DFT results

1. V<sub>8</sub>MnAl in P4/m: r²SCAN ΔE<sub>f</sub> -0.09 eV per atom
2. LaNi<sub>2</sub>Ir<sub>3</sub> in Cm: r²SCAN ΔE<sub>f</sub> -0.11 eV per atom
3. Y<sub>2</sub>Ir<sub>3</sub>Al<sub>9</sub> in Cmcm: r²SCAN ΔE<sub>f</sub> -0.94 eV per atom
4. Cu<sub>2</sub>Al<sub>2</sub>Si<sub>5</sub>Se<sub>6</sub>S<sub>4</sub> in C2: r²SCAN+rVV10 ΔE<sub>f</sub> -0.61 eV per atom
5. La<sub>2</sub>Hf<sub>3</sub>Nb<sub>2</sub>N<sub>7</sub> in Pm: r²SCAN ΔE<sub>f</sub> -1.61 eV per atom
6. Tl2SiSe3 in P-1: r²SCAN+rVV10 ΔE<sub>f</sub> -0.55 eV per atom
7. Nb<sub>2</sub>HgC in P-3m1: r²SCAN ΔE<sub>f</sub> -0.41 eV per atom
8. Na<sub>3</sub>V(SO<sub>4</sub>)<sub>3</sub> in R3c: r²SCAN ΔE<sub>f</sub> -1.90 eV per atom
9. CoScTe in F-43m: r²SCAN ΔE<sub>f</sub> -0.77 eV per atom
10. Zr<sub>4</sub>Pb<sub>3</sub>C<sub>2</sub> in P3m1: r²SCAN ΔE<sub>f</sub> -0.60 eV per atom
11. MoAs<sub>23</sub>Te<sub>12</sub>Se<sub>24</sub> in P1: r²SCAN+rVV10 ΔE<sub>f</sub> -0.10 eV per atom
12. CaCo<sub>2</sub>Si<sub>2</sub> in I4/mmm: r²SCAN ΔE<sub>f</sub> -0.55 eV per atom
13. Li7Ag32AuF40 in P4: r²SCAN ΔE<sub>f</sub> -1.47 eV per atom
14. Pt3Ga2GeSi3 in Pcca: r²SCAN ΔE<sub>f</sub> -0.47 eV per atom
15. YGa<sub>2</sub> in P6/mmm: revTPSS ΔE<sub>f</sub> -0.76 eV per atom; vs observed: formation enthalpy = -204.3 kJ/mol (powder, high-temperature direct synthesis calorimetry)
16. KSbO<sub>3</sub> in Fd-3m: r²SCAN ΔE<sub>f</sub> -1.77 eV per atom
17. La<sub>3</sub>HfN<sub>4</sub> in R-3m: r²SCAN ΔE<sub>f</sub> -1.58 eV per atom
18. ZrNbC<sub>2</sub> in R-3m: r²SCAN ΔE<sub>f</sub> -0.84 eV per atom
19. Co<sub>7</sub>CrAs<sub>16</sub>O<sub>48</sub> in C2/m: r²SCAN+U ΔE<sub>f</sub> -1.45 eV per atom
20. La<sub>2</sub>PdGa in Imma: r²SCAN ΔE<sub>f</sub> -0.76 eV per atom
21. Ag<sub>3</sub>BiRu<sub>2</sub>(SO<sub>4</sub>)<sub>6</sub> in P-1: r²SCAN ΔE<sub>f</sub> -1.20 eV per atom
22. MgMo<sub>9</sub>Zn<sub>7</sub>Al<sub>18</sub>Ge in P1: r²SCAN ΔE<sub>f</sub> -0.28 eV per atom
23. K<sub>2</sub>TiGeO<sub>5</sub> in P4/nmm: r²SCAN ΔE<sub>f</sub> -2.38 eV per atom
24. CdIn2GeP4 in I-42m: r²SCAN+rVV10 ΔE<sub>f</sub> -0.25 eV per atom